We ran PBE on wurtzite InP [P63mc] (shear strain of +2.25% between the [11-20] and [1-100] directions) (remark: without LO-TO splitting) and found that its highest-frequency Γ mode without LO–TO splitting is 314 cm-1. When unstrained InP (zinc blende (B3), F-43m) is measured, the highest zone-centre phonon is 306.9 cm⁻¹ (confocal micro-Raman). We ran PBEsol on MgZnSe2 [P3m1] (remark: without LO-TO splitting) and found that its highest-frequency Γ mode without LO–TO splitting is 331 cm-1.